Computed values

Within r²SCAN+rVV10, LuMgNO [No. 123] is found to have a volume of 12 Å³ per atom.
Be2Zn3Se4Te [R3m] (-3% biaxial strain in the (11-20) plane) was studied in PBEsol, where its volume equals 20 Å³ per atom.
Sn2Si7C [R3m] was studied in r2SCAN, where its volume equals 21 Å³ per atom.
MoVSi [P4/nmm] was studied in PBEsol, where its volume equals 14 Å³ per atom.
L12 Pt$_{3}$Cr was studied in SevenNet-l3i5 (machine-learned potential), where its volume equals 15 Å³ per atom. Experiment gives Pt3Cr (Pm-3m) a volume of 14.52 Å³/atom (diffraction).
Sr$_{2}$AsI [No. 166] (+1.5% strain applied along the [1-100] axis) was studied in PBEsol, where its volume equals 35 Å³ per atom.
CdZnPt$_{2}$Sr [No. 119] was studied in r2SCAN, where its volume equals 21 Å³ per atom.
AlInTi$_{4}$ [No. 187] was studied in LAK, where its volume equals 18 Å³ per atom.